Calculated properties

## cobalt (space group #225)
DFT (PBE) results
D(E) averaged from about 0.4 eV below to about 0.4 eV above EF: 1.143 states/eV per atom
spin polarisation near the Fermi level: -69.17 %
highest spin magnetic moment among all atomic sites: 1.631 μB
free-carrier plasma energy averaged over all directions: 7.414 eV
orientation-averaged ρλ product: 4.559 10⁻¹⁶ Ω m²
experiment: Co (P63/mmc): plasma energy 3.97 eV (Drude fit by eye to infrared optical constants), product of resistivity and mean free path 12.2 10⁻¹⁶ Ω m² (film, by Fuchs' model, Fuchs-Sondheimer fit of resistivity against thickness); Co (cubic close-packed (fcc), nanocrystalline, Fm-3m): ordered moment 1.8 μB (film, 21.6 nm, for Co, 300 K, SQUID magnetometry)

## orthorhombic dimolybdenum carbide(001) surface, 10.4 Å thick film
DFT (LDA) results
surface energy: 3.8 J/m²

## NbO (space group Pm-3m), (110) surface, 16.8 Å film
DFT (PBE) results
vacuum work function: 3.3 eV

## CoNiGeSi (space group P21), (100) surface, 4.6 Å film
DFT (PBE) results
D(E) averaged from about 0.2 eV below to about 0.2 eV above EF: 0.637 states/eV per atom

## wurtzite boron phosphide(11-20) surface (space group #186), 9.5 Å thick film
PBE+D3(BJ) results
remark: doubtful: it includes the strain energy of another functional's geometry
surface energy: 2.1 J/m²

## MnFe (space group Pm-3m), (110) surface, 3.9 Å film
DFT (r2SCAN) results
D(E) averaged from about 0.2 eV below to about 0.2 eV above EF: 0.878 states/eV per atom
spin polarisation near the Fermi level: -63.20 %
highest spin magnetic moment among all atomic sites: 3.716 μB

## ordered Hf0.5Zr0.5N (space group #123), O-on-N substitution (next to 4 Hf and 2 Zr), 1/16 substitution
DFT (PBEsol) results
lattice parameter along the a axis: 3.200 angstrom
c lattice constant: 4.523 angstrom
mean dopant–neighbour distance over the 6 closest atoms: 2.348 angstrom
per-atom volume change ΔV/V0: 0.146 %

## In3GaSe2S2 (space group #160), Bi-on-Se substitution (site 1 of 2), 1/8 substitution
DFT (LDA) results
remark: doubtful: the moment doesn't fit the electron count, so bands are partly filled on this k-mesh
net spin magnetization integrated over the cell: 0.554 μB
highest spin magnetic moment among all atomic sites: 0.264 μB